CdZnO2 [Cm, #8] (+2.25% [010]/[100] shear strain) was studied in PBE+D3(BJ) (remark: doubtful: the gap is so narrow that the bands may be crossed or inverted), where its calculated min. direct gap equals 0.078 eV.

Measurements on ZnSe (P63mc) find a band gap of 2.83 eV (wurtzite). wurtzite ZnSe [P63mc] was studied in GW (G0W0 from PBE), where its calculated min. direct gap equals 2.655 eV.

Within GW (G0W0 from PBE), GaBN2 [Pmm2, #25] (at 3 GPa) is found to have a calculated min. direct gap of 3.772 eV.

Within DFT-HSE06, Ga3PAs2 [P3m1, #156] is found to have a calculated min. direct gap of 1.379 eV.

Experimentally, ZrO2 (monoclinic, P21/c) has a smallest direct gap of 5.3 eV (electron energy loss spectroscopy). Within HSE06@PBE, cubic ZrO2 [Fm-3m] is found to have a calculated min. direct gap of 5.597 eV.

BaSnHf2O6 [Amm2] (+1.5% uniaxial strain along [100]) was studied in PBE0@PBE, where its calculated min. direct gap equals 5.187 eV.

Experiment gives Hf2SSe3 (alloy, P-3m1) a band gap of 1.35 eV (300 K, optical absorption edge). Within DFT-HSE06, Hf2SSe3 [P3m1, #156] is found to have a calculated min. direct gap of 1.973 eV.

In the lab, unstrained AlP (F-43m) shows a smallest direct gap of 3.62 eV. Within DFT (LDA), AlP [P6_3mc, #186] (in the AlAs lattice) is found to have a calculated min. direct gap of 1.966 eV.

SnPbSeTe [Pmn2_1, #31] was studied in GW (G0W0 from PBE), where its calculated min. direct gap equals 0.975 eV.

Al2BP3 [P3m1] was studied in DFT-HSE06, where its calculated min. direct gap equals 2.095 eV.

Within rSCAN, YInGaN3 [I4mm] is found to have a calculated min. direct gap of 0.556 eV.

Within DFT (LDA), a sheet of TlBr is found to have a calculated min. direct gap of 2.928 eV.

Experiment gives CdF2 (Fm-3m) a smallest direct gap of 8.7 eV. fluorite CdF2 [Fm-3m, #225] was studied in HSE06@PBE, where its calculated min. direct gap equals 5.490 eV.

YInSi2O7 [C2, #5] was studied in HSE06@PBE, where its calculated min. direct gap equals 5.496 eV.

Experimentally, unstrained SbSBr (Pnma) has a band gap of 2.2 eV. Within PBE+D3(BJ), SbSBr [Pnma, #62] (ε_biax = -2% in the (010) plane) is found to have a calculated min. direct gap of 1.778 eV.

A sheet of Sn3GeSe4 was studied in HSE06@PBE, where its calculated min. direct gap equals 1.616 eV.

Experimentally, Pb2WO5 (C2/c) has a band gap of 3.4 eV (powder, UV/Vis reflectance edge). Pb2WO5 [C2/m, #12] was studied in HSE06@PBE, where its calculated min. direct gap equals 4.329 eV.

CdBe4Se5 [I-4m2, #119] was studied in mBJ, where its calculated min. direct gap equals 3.219 eV.

Within DFT-PBE, Mg3ZnO4 [P4/mmm, #123] is found to have a calculated min. direct gap of 3.321 eV.

PbH2 [Pnma, #62] was studied in DFT (LDA), where its calculated min. direct gap equals 0.857 eV.

Al3Ga5O12 [P1, #1] was studied in DFT-PBE, where its calculated min. direct gap equals 3.106 eV.

Experiment gives BaTiO3 (tetragonal, P4mm) a smallest direct gap of 3.05 eV (single crystal, 298 K, from k^2 extrapolation, optical absorption edge). orthorhombic perovskite BaTiO3 was studied in DFT-HSE06, where its calculated min. direct gap equals 4.415 eV.

Within DFT-HSE06, CrRuO3 [R3c, #161] (remark: not the ground state) is found to have a calculated min. direct gap of 2.122 eV and a highest spin moment of any atom of 2.783 μB.

Within PBE0@PBE, a sheet of WMoS4 (isotropic in-plane strain of +1%) is found to have a calculated min. direct gap of 2.857 eV.

In the lab, unstrained GaN (wurtzite, P63mc) shows a band gap of 3.4 eV (optical). wurtzite GaN (uniaxially strained by -1% along [0001]) was studied in DFT-PBEsol, where its calculated min. direct gap equals 1.950 eV.

In the lab, PbSnO3 (Fd-3m) at ambient pressure shows a band gap of 2.8 eV (powder, UV-vis diffuse reflectance). cubic perovskite PbSnO3 [Pm-3m, #221] (at 8 GPa) was studied in DFT-PBE, where its calculated min. direct gap equals 2.741 eV.

PbSrSn2O6 [P-6m2, #187] was studied in DFT-HSE06, where its calculated min. direct gap equals 4.018 eV.

Rb2Hf2O5 [P4/mmm] was studied in DFT (LDA), where its calculated min. direct gap equals 1.753 eV.

In experiments on unstrained CaTiO3 (orthorhombic perovskite, Pnma), the smallest direct gap is 3.5 eV (Gamma-Gamma, approximate). Within DFT-PBE, CaTiO3 [Pm-3m] (on the lattice of CaSnO3) is found to have a calculated min. direct gap of 2.141 eV.

In the lab, ZnS (F-43m) shows a band gap of 3.8 eV (cubic, single crystal). zinc-blende ZnS [F-43m] was studied in DFT-PBEsol, where its calculated min. direct gap equals 2.086 eV.

In the lab, Al0.75Ga0.25N (alloy, wurtzite, P63mc) shows a band gap of 5.25 eV (film, 300 K, deep-UV photoluminescence). Within PW91, GaAl3N4 [Pm, #6] is found to have a calculated min. direct gap of 3.689 eV.

Within DFT-PBE, GeC3 [P-4m2, #115] is found to have a calculated min. direct gap of 1.396 eV.